PET-OMAD-S (machine-learned potential) gives Sc8AlBN10 (#166) a volume of 10.3 Å³/atom.
WC predicts that tetragonal perovskite PTO has a volume of 12.6 Å³/atom. Measurements on PbTiO3 (P4mm) find a volume of 12.63 Å³/atom (diffraction).
DFT (PBEsol) predicts that Pt2PdCoSi4 (#6) has a volume of 13.9 Å³/atom.
DFT (r2SCAN) gives Cu2CdSnO4 (#164) (-0.8% isotropic strain within the (11-20) plane) a volume of 14.4 Å³/atom.
PET-MAD-S 1.6 (machine-learned potential) predicts that KLi2BN2 (I4/mmm) (+1% biaxial strain in the (110) plane) has a volume of 11.8 Å³/atom.
DFT (PBE) gives TaWCo3Cu (#160) (+1% isotropic strain within the (0001) plane) a volume of 12.8 Å³/atom.
PET-MAD-S 1.6 (machine-learned potential) gives RbPb2I5 (#140) (external pressure of 4 GPa) a volume of 34.2 Å³/atom.
PET-OMAD-S+D3(BJ) (machine-learned potential) predicts that ordered GaP0.25As0.75 (#6) has a volume of 21.3 Å³/atom.
DFT-LDA gives lanthanum triiodide (#176) a volume of 37.2 Å³/atom.
revTPSS predicts that B2 ScRu (#221) has a volume of 16.1 Å³/atom. Experimentally, it has a volume of 16.43 Å³/atom (diffraction).
DFT (PBEsol) gives zinc-blende SiGe (F-43m) a volume of 21.2 Å³/atom.
vdW-DF-C09 gives γ-magnesium orthosilicate a volume of 9.5 Å³/atom. In experiments on it, the volume is 9.36 Å³/atom (diffraction).
PET-OMat-S (machine-learned potential) gives MgCdSnGeO6 (#146) (-3% isotropic strain within the (0001) plane) a volume of 11.0 Å³/atom.
DFT (r2SCAN) gives Li2Mn3GaO8 (R-3m) (at 8 GPa) a volume of 9.2 Å³/atom.
DFT (PBEsol) predicts that ScSiGeNbO8 (#119) has a volume of 10.8 Å³/atom.
DFT (PBEsol) gives Li2PtGa (F-43m) a volume of 13.6 Å³/atom. In the lab, Li2PtGa (F-43m) shows a volume of 13.97 Å³/atom (diffraction).